La2CrO6 in I-42m by PBEsol -> lattice constant a 4.243 Å, unit cell dimension c 15.48 Å, density 5.073 g/cm³, mean nearest-neighbour (NN) spacing 1.981 Å, average nearest-neighbor distance around Cr (CN = 4) 1.641 Å
ZnAgPt2 in P4/mmm, tetragonal, Mg_Ag, 1 in 8 by PBE -> lattice constant a 2.866 Å, unit cell dimension c 7.571 Å, average of the 12 shortest interatomic distances from the doping site 2.872 Å, lattice volume change on a per-atom basis -0.243 %
GeSi3O8 in P-4, tetragonal, B_Si (site 1 of 2), 1 in 6 by PBEsol -> lattice constant a 4.843 Å, unit cell dimension c 7.390 Å, average of the 4 shortest interatomic distances from the doping site 1.463 Å, lattice volume change on a per-atom basis -5.632 %
K2As2SnS6 in P-3, trigonal by PBEsol -> lattice constant a 6.667 Å, unit cell dimension c 7.228 Å [lab value: a = 6.717, c = 7.204 Å (293 K, diffraction)]
CdAs in Pbca, orthorhombic by PBE -> lattice constant a 6.106 Å, lattice parameter b 7.937 Å, unit cell dimension c 8.170 Å, density 6.285 g/cm³, mean nearest-neighbour (NN) spacing 2.577 Å, shortest nearest-neighbor distance 2.476 Å [lab value: a = 5.993, b = 7.819, c = 8.011 Å (powder, X-ray diffraction, on the paper's own axes), density 6.63 g/cm³ (orthorhombic)]
Tl6SeI5 in Imm2, far pair by r²SCAN+rVV10 -> lattice constant a 9.884 Å, lattice parameter b 13.66 Å, unit cell dimension c 12.94 Å, d_min(Se–Se) 4.942 Å
Zn3S2Se in P3m1, In substituting for Zn (site 6 of 6), 1 in 18 by r²SCAN -> lattice constant a 3.886 Å, unit cell dimension c 19.34 Å, average of the 4 shortest interatomic distances from the doping site 2.666 Å, lattice volume change on a per-atom basis 2.359 %
ZnCdMgO3 in Cm, monoclinic, Ni_Zn, 1 in 6 by PBEsol -> lattice constant a 11.08 Å, lattice parameter b 3.350 Å, unit cell dimension c 4.669 Å, average of the 4 shortest interatomic distances from the doping site 1.946 Å, lattice volume change on a per-atom basis -0.261 %
Ga4SeS3 in P3m1, trigonal, Cl_S (site 2 of 3), 1 in 12 by PBE+D3(BJ) -> lattice constant a 3.661 Å, unit cell dimension c 15.57 Å, average of the 3 shortest interatomic distances from the doping site 2.573 Å, lattice volume change on a per-atom basis 0.527 %
Ta5Zr2C7 in P-1, triclinic, vanadium atom occupying a Ta lattice site (site 1 of 3), 1 in 10 by PBEsol -> lattice constant a 3.166 Å, lattice parameter b 5.493 Å, unit cell dimension c 9.510 Å, average of the 6 shortest interatomic distances from the doping site 2.213 Å, lattice volume change on a per-atom basis -1.030 %
AlGaP2 in P3m1, trigonal by PBE -> lattice constant a 3.884 Å, unit cell dimension c 6.389 Å
Nb3ZrSi2C6 in P3m1, trigonal, N_C (site 5 of 6), 4.17% N by r²SCAN -> lattice constant a 3.307 Å, unit cell dimension c 16.73 Å, average distance from the dopant site to its nearest neighbor 1.791 Å, lattice volume change on a per-atom basis -0.537 %
Sr2MnO4 in I4/mmm by PBE (remark: not the ground state) -> lattice constant a 3.836 Å, unit cell dimension c 12.55 Å, density 5.289 g/cm³, mean nearest-neighbour (NN) spacing 2.100 Å, shortest nearest-neighbor distance 1.918 Å [lab value: a = 3.79, c = 12.43 Å (K2MgF4 type)]
TiSiO4 in P2/c, monoclinic, N_O (next to 2 Si and 1 Ti), 12.5% N by PBEsol -> lattice constant a 5.197 Å, lattice parameter b 5.202 Å, unit cell dimension c 5.171 Å, average of the 3 shortest interatomic distances from the doping site 1.892 Å, lattice volume change on a per-atom basis 1.482 %
FeSi-type OsSi, Co_Os, 25% Co by PBE -> lattice constant a 4.717 Å, average of the 4 shortest interatomic distances from the doping site 2.366 Å, lattice volume change on a per-atom basis -4.705 %
GeSi7 in P-42m, tetragonal, As_Ge, under -2.25% of biaxial strain in the (001) plane, 1 in 4 by PBEsol -> lattice constant a 5.335 Å, unit cell dimension c 5.579 Å, average of the 4 shortest interatomic distances from the doping site 2.405 Å, lattice volume change on a per-atom basis 0.105 %
NaCuO2 in C2/m by PBE -> lattice constant a 6.649 Å, lattice parameter b 2.780 Å, unit cell dimension c 6.129 Å [lab value: a = 6.351, b = 2.747, c = 6.103 Å (powder, time-of-flight neutron diffraction, on the paper's own axes)]
MgNi2P in Pnma by PBEsol -> lattice constant a 6.382 Å, lattice parameter b 6.279 Å, unit cell dimension c 4.970 Å, density 5.758 g/cm³, mean nearest-neighbour (NN) spacing 2.319 Å, shortest nearest-neighbor distance 2.227 Å [lab value: a = 6.477, b = 6.364, c = 5.001 Å (Guinier X-ray powder diffraction, on the paper's own axes)]
MoWSe4 in P-6m2, hexagonal, Sb_Se (next to 3 W), 25% Sb by rev-vdW-DF2 -> lattice constant a 3.273 Å, unit cell dimension c 13.74 Å, average of the 3 shortest interatomic distances from the doping site 2.875 Å, lattice volume change on a per-atom basis 3.391 %
H2FeSO5 in C2/c, monoclinic by LDA -> lattice constant a 6.665 Å, lattice parameter b 7.745 Å, unit cell dimension c 7.337 Å [lab value: a = 7.086, b = 7.55 Å (295 K, synchrotron powder X-ray diffraction, on the paper's own axes)]
PtBaSi3 in I4mm, tetragonal by r²SCAN -> lattice constant a 4.429 Å, unit cell dimension c 10.05 Å [lab value: a = 4.409 Å (X-ray powder diffraction)]
wurtzite GaP in P63mc by PBE -> lattice constant a 3.885 Å, unit cell dimension c 6.399 Å, density 3.998 g/cm³, mean nearest-neighbour (NN) spacing 2.383 Å, shortest nearest-neighbor distance 2.383 Å [lab value: GaP (P63mc): a = 3.842, c = 6.335 Å (nanostructure, synchrotron X-ray diffraction); GaP (cubic -43m, F-43m): density 4130 kg/m³, or 4.13 g/cm³]
Nb2AsP in Cm, monoclinic by PBEsol -> lattice constant a 11.94 Å, lattice parameter b 3.368 Å, unit cell dimension c 10.18 Å, lattice parameter β (conventional cell) 106.4 degrees
Al3GaS6 in R3, rhombohedral, P_S (site 2 of 2), 16.7% P by PBE -> lattice constant a 6.236 Å, unit cell dimension c 16.51 Å, average of the 4 shortest interatomic distances from the doping site 2.539 Å, lattice volume change on a per-atom basis 2.496 %
SnSi7 in P-4m2, Ga substituting for Si (site 2 of 4), 1 in 28 by r²SCAN -> lattice constant a 3.930 Å, unit cell dimension c 11.29 Å, average of the 4 shortest interatomic distances from the doping site 2.401 Å, lattice volume change on a per-atom basis 0.408 %
Hf3CN2 in C2/m by r²SCAN -> lattice constant a 5.585 Å, lattice parameter b 9.700 Å, unit cell dimension c 3.228 Å
α-AlF3 in R-3c, rhombohedral, Ni_Al, 1 in 8 by PBEsol -> lattice constant a 4.895 Å, unit cell dimension c 12.56 Å, average of the 6 shortest interatomic distances from the doping site 1.865 Å, lattice volume change on a per-atom basis -1.677 %
InScYN3 in Imm2, orthorhombic, Ti_In, 1 in 9 by r²SCAN -> lattice constant a 3.306 Å, lattice parameter b 4.713 Å, unit cell dimension c 9.856 Å, average of the 6 shortest interatomic distances from the doping site 2.233 Å, lattice volume change on a per-atom basis -0.921 %
O3-type NaCrS2 in R-3m by r²SCAN -> lattice constant a 3.574 Å, unit cell dimension c 19.28 Å, density 3.248 g/cm³, mean nearest-neighbour (NN) spacing 2.531 Å, shortest nearest-neighbor distance 2.436 Å [lab value: a = 3.554, c = 19.52 Å (F5_1), density 3.3 g/cm³ (caswellsilverite, calculated from cell, X-ray)]
RuLi2Sb2 in Cmcm, orthorhombic by PBEsol -> lattice constant a 6.052 Å, lattice parameter b 13.89 Å, unit cell dimension c 4.981 Å, density 5.687 g/cm³, mean nearest-neighbour (NN) spacing 2.737 Å, shortest nearest-neighbor distance 2.491 Å
hcp Ni in P63/mmc by LDA -> lattice constant a 2.419 Å, unit cell dimension c 3.975 Å, density 9.677 g/cm³, mean nearest-neighbour (NN) spacing 2.419 Å, shortest nearest-neighbor distance 2.419 Å [lab value: a = 2.495, c = 4.048 Å (hcp, 298 K); Ni (cubic close-packed, Fm-3m): density 8.902 g/cm³ (298 K)]
AlGaInAs3 in P1, triclinic by PBEsol -> lattice constant a 4.111 Å, lattice parameter b 7.108 Å, unit cell dimension c 10.88 Å